Compound, Symmetry, Case, measured, Method, Volume [Å³ per atom]
Cu2InMg3, "P4/mmm, No. 123", -, -, PET-OMAD-S (machine-learned potential), 17
COTa2, "P-3m1, No. 164", -, -, OFR2, 11
Al3As2N, "I-4m2, No. 119", at 16 GPa, -, WC, 15
BaNiPdSi, "R3m, No. 160", -, -, DFT-PBEsol, 21
Al3As3In5P5, "P3m1, No. 156", -, -, PET-OMAD-S (machine-learned potential), 24
AgGe2Pt7, "Cm, No. 8", -, -, hybrid DFT (HSE06), 16
vanadium aluminium carbide MAX phase, "P6_3/mmc, No. 194", -, -, DFT (r2SCAN), 12
SnGe5, P-4m2, -, -, r2SCAN+rVV10, 24
C6GeSi5, "P-4m2, No. 115", -, -, DFT (r2SCAN), 11
ordered In0.25Al0.75As, "Amm2, No. 38", -, -, mBEEF, 24
tantalum(V) oxide, "Pmmn, No. 59", -1% uniaxial strain along [001], unstrained Ta2O5 (Pmmm): volume = 12.73 Å³/atom (diffraction), DFT-PBEsol, 14
In2LiNaTe4, "I-4, No. 82", -, -, mBEEF, 36